Compound  Symmetry  Case  Functional  Remark  Result  measured
SrCuCrS3  Cmcm  spins up-up-down  DFT-HSE06  -  max. atomic spin moment ms 3.032 μ_B  -
tetragonal Na2MnSnSe4  I-4  -  DFT-r2SCAN  -  max. atomic spin moment ms 4.364 μ_B; median photon energy of the optical transitions 5.429 eV  -
NpSO5  -  2D sheet, +2.4% equibiaxial in-plane strain  DFT-HSE06  -  max. atomic spin moment ms 0.787 μ_B  -
α-oxygen  C2/m  uniaxially strained by -1% along [010]  rev-vdW-DF2  -  max. atomic spin moment ms 0.808 μ_B  -
copper(II) aluminate spinel  -  uniaxially strained by -1% along [001]  DFT-HSE06  -  max. atomic spin moment ms 0.817 μ_B  -
MgAg2MnO4  P2/m  -2.25% biaxial strain in the (001) plane, other dimensions held  DFT-r2SCAN  -  max. atomic spin moment ms 2.632 μ_B; ΔE vs. the undeformed cell 11.95 meV/atom; average in-plane stress (σxx + σyy)/2 (tensile > 0) -7.617 GPa  -
RuTiTaO6  P42nm  -1% biaxial strain in the (001) plane  DFT-HSE06  -  max. atomic spin moment ms 0.852 μ_B  -
cubic Mn4Ir3PtSn4  P-43m  ++−− spin pattern  DFT-r2SCAN  -  max. atomic spin moment ms 4.006 μ_B  -
rhombohedral LiFeHfSnO6  R3  -  PBEsol+SOC  not the ground state  max. atomic spin moment ms 3.989 μ_B; highest atom-resolved orbital moment mL in absolute value 0.017 μ_B  -
Ba2EuSb2  P-3m1  -  DFT-PBEsol  -  max. atomic spin moment ms 6.650 μ_B  -
monoclinic Rb2PuO2Cl4  C2/m  +2.4% isotropic strain within the (001) plane  r2SCANh  -  max. atomic spin moment ms 1.659 μ_B  -
monoclinic nickel tungsten oxide  P2/c  uniaxially strained by +1.5% along [010]  DFT-PBEsol  -  max. atomic spin moment ms 1.510 μ_B; ΔE vs. the undeformed cell 1.248 meV/atom; uniaxial stress (+ tensile, − compressive) 2.717 GPa  unstrained NiWO4 (P2/c): ordered moment = 2.25 μB (single crystal, for Ni, single-crystal neutron diffraction)
tetragonal RbNa2MnO4  I-4  -  LDA+U  -  max. atomic spin moment ms 1.826 μ_B  -
CaFeBi2O6  R3  -  CAM-B3LYP  -  max. atomic spin moment ms 1.941 μ_B  -
MoVPt2Te8  P2  -  DFT-HSE06  doubtful  max. atomic spin moment ms 1.942 μ_B  -
rhombohedral Na2MnTeO6  R3  ferromagnetic (10-11) planes stacked antiferromagnetically  TM  -  max. atomic spin moment ms 2.695 μ_B  -
Pu2O3  P-3m1  +2.4% uniaxial strain along [11-20]  SOGGA11  -  max. atomic spin moment ms 4.940 μ_B  unstrained Pu2O3 (β, hexagonal La2O3 type, P-3m1): ordered moment = 0.85 μB (for Pu)
tetragonal OsCuC5N6O  I4mm  -  PBEsol+U  -  max. atomic spin moment ms 0.729 μ_B  -
tetragonal americium(IV) oxide  P4_2/mnm  -  WC  -  max. atomic spin moment ms 4.943 μ_B  -
Ni2SiO4  Fd-3m  +1% biaxial strain in the (001) plane  r2SCAN+rVV10  -  max. atomic spin moment ms 1.666 μ_B  unstrained Ni2SiO4 (Pnma): ordered moment = 2.08 μB (for Ni, 2 K, neutron powder diffraction)
Cs2KCrF6  Fm-3m  -  DFT-r2SCAN  doubtful: two programs disagree under PBEsol  max. atomic spin moment ms 2.847 μ_B  -
trigonal Rb2LiCrI6  P-3m1  -0.75% isotropic strain within the (0001) plane  DFT-PBEsol  -  max. atomic spin moment ms 2.967 μ_B; magnetocrystalline anisotropy K per atom (K > 0 for an easy axis) 0.009 meV/atom; magneto-crystalline anisotropy energy (MAE) per volume (positive values favour an easy axis) 0.038 MJ/m³; M_orb for the most magnetic atomic species 0.081 μ_B; ΔE vs. the undeformed cell 0.483 meV/atom; average in-plane stress (σxx + σyy)/2 (tensile > 0) -0.261 GPa  -
orthorhombic BaCr2O5  Pmmn  uniaxially strained by +1.5% along [001]  r2SCAN+rVV10  doubtful: the result may have an error that comes from the set-up or the analysis  max. atomic spin moment ms 1.587 μ_B  -
CoAl2SO8  Cmmm  -  MS1  -  max. atomic spin moment ms 0.734 μ_B  -
monoclinic AlVNb2O8  Cm  ferromagnetic (001) planes stacked antiferromagnetically  DFT-PBEsol  -  max. atomic spin moment ms 1.652 μ_B; energy relative to the ferromagnetically initialized configuration 1.15 meV per V atom  -
CrMoN2  P4/mmm  at 9 GPa  HSE03  doubtful: the run may have ended in a false, metastable or unconverged electronic or spin state  max. atomic spin moment ms 2.730 μ_B  -
Ba2SrRuS6  I4/m  at 3 GPa  DFT-PBEsol  -  max. atomic spin moment ms 0.000 μ_B  -
orthorhombic Cu2CoI4  Fmm2  +0.75% isotropic strain within the (001) plane  DFT-PBEsol  -  max. atomic spin moment ms 2.099 μ_B; median photon energy of the optical transitions 1.688 eV; ΔE vs. the undeformed cell 0.277 meV/atom; average in-plane stress (σxx + σyy)/2 (tensile > 0) 0.228 GPa  -
cubic CsRbCdNiF6  F-43m  FM spin arrangement  DFT-r2SCAN  -  max. atomic spin moment ms 1.759 μ_B  -
rhombohedral LaCrS3  R-3  -  r2SCAN+rVV10  -  max. atomic spin moment ms 2.944 μ_B  -
cubic RbNaMnH6  F-43m  using the KNaMnH6 cell parameters  TASK  -  max. atomic spin moment ms 3.374 μ_B  -
tetragonal TiMn2Pt  P4/mmm  parallel spin configuration  DFT-r2SCAN  -  max. atomic spin moment ms 3.476 μ_B  -